Calculated properties

At the DFT (PBEsol) level, cubic CsKNaAlH6 [F-43m, No. 216] shows a mean atomic volume of 14.1 Å³/atom.
At the DFT (PBE) level, Bi2O2Se [I4/mmm] shows a mean atomic volume of 19.5 Å³/atom. In the lab, it shows a volume of 18.49 Å³/atom (diffraction).
At the DFT (PBE) level, Ge2Sb2Se2TeS2 [Cm] shows a mean atomic volume of 27.8 Å³/atom.
According to PBE+D3(BJ), monoclinic Hf3S4Se2 [C2/m, No. 12] has a mean atomic volume of 22.6 Å³/atom.